First-principles data

compound; space group; system; expt.; functional; remark; calculated band gap Eg [eV]
MgHg2Zn2Se5; I-4m2, No. 119; -; -; DFT-PBEsol; -; 0.2
zinc-blende ZnTe; -; -; band gap = 2.28 eV (zincblende, 300 K); hybrid DFT (HSE06); -; 2.2
Ag2Ga2STe3; C2, No. 5; at 1.5 gigapascals; -; DFT (LDA); -; 0.5
GdGa3O6; R3; +1.2% uniaxial strain along [0001]; -; hybrid DFT (HSE06); -; 4.5
Al3BAs3Sb; P3m1, No. 156; -; -; DFT (r2SCAN); -; 0.0
Au6Cu; P4/mmm, No. 123; -; -; hybrid DFT (HSE06); -; 0.0
In2Ga5AlAs8; P3m1; -; -; DFT (LDA); -; 0.0
TiSiC2; R3m, No. 160; at 3 gigapascals; -; LDA (VWN); -; 1.2
BeZnTe2; Pmn21, No. 31; uniaxial strain ∥ [001]: -2.4%; -; hybrid DFT (HSE06); -; 2.5
CdHgZn2Se4; P3m1; at 2 GPa; -; DD-r2SCANH; -; 1.4
Al3N2As; P63mc, No. 186; -; -; sX-LDA; -; 0.0
monoclinic CaSi2O5; -; -; -; hybrid DFT (HSE06); -; 7.0
nickel diantimonide (NiSb2); Fm-3m, No. 225; -; -; hybrid DFT (HSE06); -; 0.0
BaGe2Te3; P-3m1, No. 164; -; -; hybrid DFT (HSE06); -; 1.5
seleninyl fluoride (SeOF2); P1, No. 1; -; -; optB86b-vdW; -; 3.7
Mg3ZnO4; P3m1, No. 156; -; -; DFT (LDA); -; 2.1
silica (SiO2); C2221, No. 20; -; SiO2 (phase not stated): band gap = 9.0 eV (indirect); DFT (r2SCAN); -; 6.3
ScGaAl2N4; Cmmm, No. 65; uniaxial strain ∥ [100]: -0.75%; -; B1WC; -; 3.4
NaRh3B; P6/mmm; -; -; hybrid DFT (HSE06); -; 0.0
PSe2; C2, No. 5; -; -; vdW-DF-cx; doubtful: it relaxed to a cell whose proportions differ from the given one's by over 8%; 0.8
CaAl2S4; R-3m; +3% shear strain between [1-100] and [0001]; CaAl2S4 (Fddd): optical gap = 4.83 eV (at 13 K, by optical absorption, on a single crystal); HSE06+D3; -; 2.8
CuIn2PSe2; I-4m2, No. 119; at 4 gigapascals; -; evGW0@r2SCAN; -; 0.4
AuPS2; Pm, No. 6; under biaxial strain of +2% in the (100) plane; -; DFT (LDA); -; 0.4
Sr2NiCuP2; P-6m2, No. 187; -; -; hybrid DFT (HSE06); -; 0.0